Q: What does PBEsol give for tetragonal Zr2NbVZn in I4mm?
A: The bulk modulus K is 130 GPa.

Q: What does Boltzmann transport at a constant relaxation time (r²SCAN's bands fitted to HSE06's, with spin-orbit coupling) give for trigonal Li2LaScCd2Sb4 in P-3m1 (temperature: 300, bands: hse06)?
A: The undoped Seebeck coefficient at 300 K is 9 μV K⁻¹.

Q: What does r²SCAN give for Sr2OBr2 in Ibam?
A: The total magnetic moment per atom is 0.00 μB per atom.

Task: estimate the r²SCAN result for orthorhombic Mn2FeAl in Imm2.
Answer: largest atom-resolved magnetic moment 3.22 μB, μ_0M_s 0.00 T, Fermi-level spin polarization magnitude 0.00 % and energy by which FM order is favored over the best competing order -63 meV per magnetic atom

Q: What does PBEsol give for the (21-30) surface of Zn4Zr3TiN8 in P3m1?
A: The γ_surf is 1.74 J/m^2.

Q: What does HSE06 give for tetragonal BeSiP2 in P-4m2?
A: The calculated minimum direct energy gap is 1.71 eV.

Q: What does r²SCANh give for tetragonal Zr2TiN4 in I-42d?
A: The formation energy is -1.65 eV atom⁻¹.

Q: What does r²SCAN give for Er2HfSeS4 in Pnma (temperature: 300)?
A: The κL along c at 300 K (r2SCAN-BTE) is 3.53 W/(m K).

Task: estimate the r²SCAN+rVV10 result for PrNdTe2 in P4/mmm.
Answer: bulk modulus K 64 GPa

Task: estimate the HSE06 result for TlBaMg3V3O12 in Imma.
Answer: κph(300 K) along a from HSE06 Boltzmann transport calculations 1.63 W/(m K), lattice contribution to the thermal conductivity along b at 300 K (Boltzmann transport, HSE06 hybrid functional) 1.52 W/(m K), lattice thermal cond. κ_latt ∥ c (T = 300 K, HSE06, Boltzmann eq.) 1.51 W/(m K), phonon MFP at 50% of cumulative κL at 300 K from the HSE06 Boltzmann transport equation 9.2 nm, average isotopically pure lattice thermal conductivity at 300 K (BTE, HSE06) 1.56 W/(m K) and 4ph share of the total scattering rate of heat-carrying phonons at 300 K (HSE06 phonon BTE) 10.7 %

Q: What does r²SCAN+rVV10 give for tetragonal ZnMnS2 in P-4m2?
A: The bulk modulus K is 71 GPa.

Task: estimate the HSE06 result for Cu2B2TeSe3 in P21.
Answer: total magnetic moment per atom 0.00 μB per atom

Task: estimate the LDA result for rhombohedral Al2B3 in R-3m.
Answer: bulk modulus K 173 GPa

Q: What does r²SCAN, intrinsic part, bands filled at 300 K give for Cu3Au-type ZrIr3?
A: The σSH (r2SCAN) is -98 ħ/e S/cm and the SHC for spin along the spin-current direction (r2SCAN) is 0 ħ/e S/cm.

Task: estimate the r²SCAN result for Zr6PtPb2 in P-62m.
Answer: ρ 9.42 g/cm^3, energy above the lowest-energy combination of other phases -13 meV atom⁻¹, cohesive energy Ec 5.56 eV atom⁻¹ and total DOS at the Fermi energy 0.80 per eV per atom

Task: estimate the r²SCAN result for orthorhombic phosphorus pentoxide in Pnma.
Answer: cell volume per atom 9.3 Å³ per atom
As measured, P2O5 (R3c) has a volume of 14.59 Å³/atom (diffraction).

Task: estimate the r²SCAN result for Hf4TeS in P-3m1.
Answer: total magnetic moment per atom 0.00 μB per atom

Q: What does r²SCAN, from the optical spectrum give for rhombohedral K2ZnSb in R3m?
A: The intraband plasma frequency is 2.13 eV.

Q: What does r²SCAN give for rhombohedral MgAlPS in R3m?
A: The cell volume per atom is 21.5 Å³ per atom.

Q: What does r²SCAN+rVV10 give for monoclinic AgMg2InSe4 in Cm?
A: The shear modulus is 14 GPa and the Young's modulus E is 38 GPa.

Q: What does r²SCAN, for the best-conducting or the mean polarisation give for cubic Cu4Zn3Sn in Im-3m?
A: The lowest plasmon energy for the most conductive or the average polarisation is 13.55 eV.

Q: What does r²SCAN, intrinsic part, bands filled at 300 K give for hexagonal tantalum carbide in P6_3/mmc?
A: The σSH (r2SCAN) is -869 ħ/e S/cm and the SHC for spin along the spin-current direction (r2SCAN) is 42 ħ/e S/cm.

Q: What does r²SCAN give for MnAlSi in I4mm?
A: The total magnetic moment per atom is 0.00 μB per atom.

Q: What does r²SCAN give for monoclinic SrPbLa2Ga2O8 in P2_1?
A: The ρ is 6.58 g/cm^3, the energy above the lowest-energy combination of other phases is 26 meV atom⁻¹ and the cohesive energy Ec is 5.64 eV atom⁻¹.